First-principles data

Compound; Space group; Case; Functional; Remark; Result; measured
CdZn4SeTe4; Imm2; (100) surface, 6.4 Å film; rev-vdW-DF2; -; calculated electronic band gap 1.72 eV; -
InGaZnO4; R3m; Au substituting for Ga, 1 in 4; HSE; -; "a-axis lattice constant 3.375 Å; c 25.57 Å; average bond length at the dopant site (5 nearest neighbors) 2.083 Å; ΔV/V (per-atom volumes) 2.388 %"; -
Cu2ZnSiSSe3; Cm; -; GGA-PBEsol; -; average volume per atom 19.9 Å³ per atom; -
Y4PdS2; Cmcm, no. 63; neutral Pd vacancy defect, 28-atom host supercell, chemical potentials taken from the elemental phases; HSE; doubtful: it includes the strain energy of another functional's geometry; formation energy 2.97 eV; -
CrPtPdNi; F222, no. 22; W on the Cr site, 1 out of 8; PBEsol+DMFT; -; "largest screened d-shell local moment in the paramagnetic phase 3.420 μ_B; largest instantaneous d-shell magnetic moment 3.682 μ_B"; -
UWB4; Cmmm, no. 65; -; r²SCAN; doubtful; heat of formation -0.54 eV/atom; -
HfO2; P42/nmc; -; SevenNet-l3i5 (machine-learned potential); -; "isotropic shear modulus μ (Hill approximation) 49.13 GPa; Young's modulus (Voigt–Reuss–Hill average) 134.7 GPa; C11 355.0 GPa; C12 228.6 GPa; C13 53.39 GPa; C33 264.3 GPa"; "HfO2 (P21/c): shear modulus = 109.2 GPa (powder, sonic resonance at room temperature); HfO2 (monoclinic, P21/c): Young's modulus = 240 GPa (298 K)"
SrAg4; I4/mmm; neutral Ag vacancy (8-fold site), 25-atom cell, Ag-rich; HSE; doubtful: it includes the strain energy of another functional's geometry; formation energy -0.05 eV; -
ZrTiN(100) surface; Pmn21, no. 31; 7.9-Å-thick slab; DFT-LDA; doubtful; WF 2.70 eV; -
UV2O6; P-31m, no. 162; -; HSE; -; largest local spin magnetic moment μ_spin 1.163 μ_B; -
Ba5Mg(110) surface; P4/mmm, no. 123; 6.1-Å-thick slab; r²SCAN; -; "mean distance to the closest neighbouring atom 4.022 Å; film thickness t from the outermost nuclear positions 3.194 Å; minimum interatomic distance 3.582 Å"; -
A15 Nb3Au; -; neutral Nb vacancy defect, supercell of 32 atoms; r²SCAN; -; "average outward displacement of the defect's nearest neighbors -0.023 Å; maximum displacement of a host atom from its unrelaxed position 0.080 Å"; -